DFT results

O$_{4}$Sn$_{3}$Zn (Pmm2) by DFT (LDA) -> calculated band gap 0.5 eV
LiNbS$_{3}$ (R3c) by HSE06@PBE -> calculated band gap 1.5 eV
Cs2BrI (P4/mmm) by DFT-PBE -> lowest optical phonon at the zone centre (negative if imaginary) 30.76 cm⁻¹, mean electronic relative permittivity 3.073
AuCu$_{5}$Sn$_{6}$ (P$\bar{3}$m1) by SevenNet-l3i5 (machine-learned potential) -> elastic constant C44 28.28 GPa, Poisson's ratio (Hill average) 0.385, longitudinal speed of sound in a polycrystal 3.408 km/s, transverse speed of sound in a polycrystal 1.474 km/s, elastic Debye temperature 182.6 K
HfNbP$_{2}$ (P$\bar{6}$m2), +0.75% uniaxial strain parallel to [1$\bar{1}$00] by DFT-PBEsol -> volume 17 Å³/atom
SSe$_{2}$Sn$_{6}$Te$_{3}$ (C2/m) by PET-OMAD-S (machine-learned potential) -> shear modulus (Hill average) 24.83 GPa, Young's modulus (Hill average) 63.48 GPa
westerveldite (iron arsenide), under an applied pressure of 20 GPa by DFT-PBE -> net magnetic moment 0.0 μB/atom
ordered InTe$_{0.5}$S$_{0.5}$ (Cm) by DFT-PBEsol -> mean electron effective mass 0.30 m_e
AsCaCdI (Pmm2) by DFT-PBE -> shear modulus (Hill average) 4.90 GPa, Young's modulus (Hill average) 13.51 GPa, Poisson's ratio (Hill average) 0.378, longitudinal speed of sound in a polycrystal 2.604 km/s, transverse speed of sound in a polycrystal 1.152 km/s
potassium hexafluorocobaltate(III) (K$_{3}$CoF$_{6}$) (Fm$\bar{3}$m), +4.5% equibiaxial strain in (001) by rSCAN -> net magnetic moment 0.4 μB/atom
ordered Ta$_{0.5}$Nb$_{0.5}$P (P3m1) by DFT-r2SCAN -> volume 20 Å³/atom
Al$_{7}$As$_{6}$P (R3) by PBE0 -> calculated smallest direct gap 3.429 eV
copper(I) iodide (CuI) (P3m1), -1% equibiaxial strain in (0001) by MACE-MPA-0+D3(BJ) (machine-learned potential) -> volume 25 Å³/atom; vs measured: unstrained CuI (F-43m): volume = 29.08 Å³/atom (diffraction)
MgO$_{2}$Sn (P4mm) by rev-vdW-DF2 (remark: doubtful) -> hole mass (harmonic mean over directions) 1.721 m_e
ordered RbMg$_{0.5}$Zn$_{0.5}$F$_{3}$ (P4/mmm), +1.5% equibiaxial strain in (001) by HSE06@PBE -> calculated smallest direct gap 8.124 eV
Ga2AlP2N (P3m1) by MACE-MPA-0 (machine-learned potential) -> bulk modulus 99 GPa